| compound | space group | case | observed | method | remark | result |
|---|---|---|---|---|---|---|
| CaSiP2 | I-42d | - | - | r2SCAN | - | calculated density 2.50 g cm⁻³; decomposition energy ΔE$_{d}$ (compound minus competing phases) 28 meV per atom; cohesive energy 4.18 eV/atom |
| Hf$_{2}$IrPdSnAs | R3m | - | - | r2SCAN | - | atomic volume 20.0 Å3/atom |
| NiNbO$_{4}$ | P-1 | - | - | HSE06 | - | theoretical VBM–CBM gap 2.02 eV |
| Mg$_{3}$Mo$_{4}$N$_{8}$ | P6$_{3}$/mmc | - | - | r2SCAN | - | formation enthalpy -0.85 eV/atom |
| Ta$_{2}$OsAl$_{3}$ | P6$_{3}$/mmc | - | - | r2SCAN | - | calculated density 11.44 g cm⁻³; decomposition energy ΔE$_{d}$ (compound minus competing phases) -3 meV per atom; cohesive energy 6.27 eV/atom; total density of states (TDOS) at E$_{F}$ 0.55 per eV per atom |
| CsCuThSe$_{2}$S | Cmcm | - | - | r2SCAN | - | formation enthalpy -1.62 eV/atom |
| Mo3O8 | C2/m | - | - | r²SCAN+U | - | bulk modulus K 25 GPa |
| Ra3Ga3NbSi2O14 | P321 | - | - | r2SCAN | - | theoretical VBM–CBM gap 3.96 eV |
| BaGa$_{2}$Se$_{4}$ | Cccm | - | density = 4.78 g/cm³ (SrAl2Se4 type, directly measured density) | HSE06 | - | theoretical direct gap E$_{g}$^dir 2.97 eV; theoretical fundamental gap including spin–orbit effects 2.71 eV; calculated density 4.75 g cm⁻³; decomposition energy ΔE$_{d}$ (compound minus competing phases) -43 meV per atom |
| copper(I) perrhenate | Fd-3m | - | - | r²SCAN+U+rVV10 | - | formation enthalpy -1.45 eV/atom |
| ZrNiP$_{2}$ | P4/nmm | - | - | r2SCAN | - | calculated density 6.07 g cm⁻³; decomposition energy ΔE$_{d}$ (compound minus competing phases) 26 meV per atom; cohesive energy 5.30 eV/atom; total density of states (TDOS) at E$_{F}$ 0.26 per eV per atom |
| Y3BiO7 | Cmcm | neutral O vacancy | - | HSE06 | - | net magnetic moment of the vacancy supercell relative to the pristine supercell 0.00 Bohr magnetons |
| (10-10)-oriented YRh$_{3}$ surface | P6$_{3}$/mmc | - | - | r2SCAN | - | r²SCAN adsorption energy E$_{ads}$ of molecularly adsorbed N$_{2}$ -1.35 eV |
| MgNi3B2 | P6222 | (10-11) surface, no spin | - | r2SCAN | - | vacuum work function 4.45 eV |
| LaCo$_{2}$B$_{2}$ | I4/mmm | - | - | r2SCAN | - | calculated density 7.01 g cm⁻³; decomposition energy ΔE$_{d}$ (compound minus competing phases) -56 meV per atom; cohesive energy 5.59 eV/atom; total density of states (TDOS) at E$_{F}$ 0.40 per eV per atom |
| indium phosphide | P4$_{2}$/mnm | - | InP (F-43m): volume = 25.41 Å³/atom (diffraction) | r²SCAN+rVV10 | - | atomic volume 26.8 Å3/atom |
| Al$_{8}$B$_{4}$C$_{3}$ | R-3c | - | - | r2SCAN | - | rigidity modulus 137 GPa; Young's modulus (Y) 319 GPa |
| (VO)$_{2}$(SeO$_{3}$)$_{3}$ | P2$_{1}$/c | - | - | derived from HSE06, and from the study of self-trapping (r²SCAN, with the carrier's self-interaction removed), with any spin-orbit correction | - | theoretical E$_{g}$ (incl. any SOC shift) − STH level depth 1.65 eV |
| Sr$_{2}$Ca$_{2}$Be$_{3}$(SO$_{4}$)F$_{12}$ | P1 | - | - | r²SCAN+rVV10 | - | rigidity modulus 37 GPa; Young's modulus (Y) 95 GPa |
| Co$_{3}$Al$_{2}$Si$_{3}$O$_{12}$ garnet | - | - | - | r²SCAN+U | - | bulk modulus K 187 GPa |
| LiZrTaNbC2S2 | P63mc | (0001) surface | - | r2SCAN | - | surface energy σ 0.69 J m⁻² |
| (301)-oriented Tl$_{2}$Cd$_{5}$Te$_{8}$ surface | I-4m2 | - | - | r²SCAN+rVV10 | perhaps lowered by a distortion | surface energy σ 0.40 J m⁻² |
| (012)-oriented TaCoB surface | Pnma | - | - | r2SCAN | - | vacuum work function 4.35 eV |
| Zr$_{2}$O$_{2}$Te | P-3m1 | - | - | r2SCAN | - | atomic volume 16.6 Å3/atom |
| InSn$_{4}$Te$_{2}$ | R3m | - | - | r2SCAN | - | bulk modulus K 27 GPa |
| LiAlSnSiN$_{4}$ | Pc | - | - | r2SCAN | - | calculated density 4.38 g cm⁻³; decomposition energy ΔE$_{d}$ (compound minus competing phases) 2 meV per atom; cohesive energy 5.00 eV/atom |
| Zr$_{15}$N$_{16}$ | P-6m2 | - | - | r2SCAN | - | atomic volume 12.4 Å3/atom |
| Ga$_{2}$GeSe$_{2}$Br$_{2}$ | R-3m | - | - | r²SCAN+rVV10 | - | magnetization M 0.00 μB/atom |
| CdIn2SnN4 | I-42m | - | - | HSE06 | - | theoretical direct gap E$_{g}$^dir 0.53 eV; theoretical fundamental gap including spin–orbit effects 0.53 eV |
| Sn$_{2}$W$_{8}$Se$_{11}$S$_{12}$ | P-3 | - | - | G0W0 from r²SCAN (with r²SCAN's spin-orbit coupling added) | - | smallest direct bandgap in single-shot GW (G₀W₀) with spin–orbit effects 1.04 eV; theoretical energy difference between the lowest direct and fundamental quasiparticle gaps (G₀W₀ including spin–orbit coupling) 0.26 eV |
| (001)-oriented Ba$_{2}$Sr$_{2}$O(O$_{2}$)$_{3}$ surface | Pmma | - | - | r²SCAN+rVV10 | - | VBM depth below vacuum (semi-local functional) 3.46 eV; electron affinity (semilocal DFT) 0.17 eV |
| Mn$_{3}$Pd | Pm-3n | - | - | r2SCAN | - | rigidity modulus 59 GPa; Young's modulus (Y) 149 GPa |